Calculated properties

MACE-MPA-0+D3(BJ) (machine-learned potential) run on Lu₂TaNbO₈ (P2) finished: bulk modulus B = 153 GPa
GGA-PBE run on ordered WS₀.₇₅Se₁.₂₅ (P3m1), biaxially strained by -3% in the (0001) plane finished: calculated Eg (direct) = 1.476 eV
GW (G₀W₀@PBE) run on HfSSe (P3m1), -1% uniaxial strain along [11-20] finished: calculated band gap = 1.15 eV
HSE run on SnSi₂Ge₃ (Imm2) finished: calculated Eg (direct) = 1.010 eV
PET-OMAD-S+D3(BJ) (machine-learned potential) run on wurtzite InSb finished: elastic stiffness coefficient c44 = 15.71 GPa, Poisson's ratio νH in the Hill approximation = 0.312, Vickers hardness predicted by an empirical model = 2.729 GPa, longitudinal wave velocity of the polycrystalline aggregate = 3.352 km/s, isotropic aggregate VS = 1.751 km/s, ΘD (elastic) = 181.2 K [lab value: InSb (F-43m): Poisson's ratio 0.298 (isotropic average of measured elastic constants), longitudinal speed of sound 3.59 km/s (293 K), transverse speed of sound 1.91 km/s (293 K); InSb (zincblende, F-43m): Knoop hardness 223 kgf/mm² (300 K), Debye temperature 200 K (from elastic constants)]
LDA run on Mg₅CdO₆ (Cm) finished: calculated Eg (direct) = 2.279 eV
GGA-PBE run on MoRu (P6̄m2) finished: V/N = 14.8 Å^3/atom
GGA-PBE run on In₄GaAlP₆ (Cm), [100] axis strained uniaxially by -1.5% finished: calculated band gap = 0.83 eV
r²SCAN run on ordered CdTe₀.₅S₀.₅ (Cm) finished: V/N = 30.0 Å^3/atom
EAM (force field) run on Fe₃CoPt₃Ni₅ (Pmm2), biaxially strained by +2% in the (001) plane finished: energy difference ΔE with respect to the unstrained lattice = 2.931 meV per atom, average in-plane stress (σxx + σyy)/2 (tensile > 0) = 1.823 GPa
r²SCAN run on SnGeC14 (P-4m2), -0.5% biaxial strain in the (001) plane finished: V/N = 7.6 Å^3/atom
r²SCAN run on ZrTi₃Si₂Ge₂ (Pm), (001) in-plane biaxial strain of -1.5%, no out-of-plane cell relaxation finished: average nearest-neighbor distance = 2.508 Å, shortest Ge–neighbor distance in the first coordination shell = 2.433 Å, longest Ge–X distance (X = first-shell neighbor) = 2.845 Å
GGA-PBEsol run on Mg3CdGe2Si2N8 (P1), on the lattice of Mg3ZnGe2Si2N8 finished: hole conductivity effective mass (directional harmonic mean) = 1.138 mₑ
GGA-PBE run on AuCuSn₂ (P3̄1m) finished: formation enthalpy = -0.06 eV atom⁻¹
PBE+D3(BJ) run on NbW₃S₈ (Pmm2), (010) in-plane biaxial strain of +1%, no out-of-plane cell relaxation finished: energy difference ΔE with respect to the unstrained lattice = 2.921 meV per atom, average in-plane stress (σxx + σyy)/2 (tensile > 0) = 2.742 GPa
SevenNet-l3i5 (machine-learned potential) run on B1 CrN (remark: not the ground state) finished: formation enthalpy = -0.43 eV atom⁻¹ [lab value: formation enthalpy -117 kJ/mol (298 K)]
r²SCAN run on Li₃CrB₂O₆ (P2₁/c) finished: largest on-site spin moment = 2.890 Bohr magnetons
GW (G₀W₀@PBE) run on ordered GeS₀.₅Se₀.₅ (R3̄m) (remark: doubtful: the gap is so narrow that the bands may be crossed or inverted) finished: calculated band gap = 0.11 eV [lab value: GeS0.5Se0.5 (alloy, Pnma): band gap 1.38 eV (polarised absorption and photoreflectance)]
HSE06@PBE run on Mg3Y2As4 (P-43m) finished: calculated band gap = 1.98 eV
GGA-PBEsol run on PdPt₂ (P3̄m1), constrained to the PdNi₂ lattice finished: density of states within about 0.2 eV of the Fermi energy = 1.260 states/eV per atom, average band velocity magnitude at EF = 4.858 10⁵ m/s
GGA-PBEsol run on NbSSe (P3m1), biaxially strained by +0.8% in the (0001) plane (remark: doubtful) finished: density of states within about 0.4 eV of the Fermi energy = 0.696 states/eV per atom
GGA-PBE run on MgY₄ScRh₂ (R3̄m) finished: density = 5.586 g/cm^3, average nearest-neighbor distance = 3.051 Å, lattice parameter along the a axis = 5.031 Å, unit-cell parameter c = 25.66 Å, Rh-site bond length averaged over the 14 nearest neighbours = 3.338 Å
WC run on 2H-GaP finished: elastic stiffness coefficient c13 = 40.70 GPa, elastic stiffness coefficient c33 = 185.6 GPa, elastic stiffness coefficient c44 = 40.39 GPa, Poisson's ratio νH in the Hill approximation = 0.260, Vickers hardness predicted by an empirical model = 7.493 GPa, longitudinal wave velocity of the polycrystalline aggregate = 6.142 km/s [lab value: GaP (F-43m): Poisson's ratio 0.31 (single crystal), longitudinal speed of sound 6.32 km/s (298 K); GaP (zincblende, F-43m): Knoop hardness 945 kgf/mm²]
PBE+U run on CaPbTi2O6 (Amm2) finished: V/N = 13.3 Å^3/atom
PBE+D3(BJ) run on wurtzite ZnTe (P63mc), +2.4% biaxial strain in the (0001) plane finished: calculated band gap = 1.19 eV [lab value: ZnTe (P63mc): band gap 2.3 eV (nanostructure, micro-photoluminescence of single nanowires at room temperature)]
GGA-PBE run on NaAgCl2 (P-3m1), -0.75% biaxial strain in the (0001) plane finished: hole conductivity effective mass (directional harmonic mean) = 1.366 mₑ
PBE+U run on Cs₂RbMn₂F₉ (P6₃/mmc) finished: lattice parameter along the a axis = 6.303 Å, unit-cell parameter c = 15.59 Å
GGA-PBEsol run on VPtTe₄ (P2/m), biaxially strained by +2.4% in the (001) plane finished: longest V–X distance (X = first-shell neighbor) = 2.719 Å, out-of-plane strain ε⊥ for the (001) orientation = -2.505 %
HSE06@PBE run on Ga₆AlAs₆Sb (Cm), (001) in-plane biaxial strain of +1.6%, no out-of-plane cell relaxation finished: calculated Eg (direct) = 0.782 eV
GGA-PBEsol run on TiSnS₄ (Cmmm) finished: density = 3.884 g/cm^3, average nearest-neighbor distance = 2.424 Å, lattice parameter along the a axis = 8.276 Å, b-axis length = 8.386 Å, unit-cell parameter c = 3.633 Å, Ti-site bond length averaged over the 6 nearest neighbours = 2.408 Å
HSE run on BeTi (Pm-3m) finished: calculated band gap = 0.00 eV
GGA-PBE run on Ba₃HfTi₂O₉ (Pmm2) finished: effective mass of electrons = 0.82 mₑ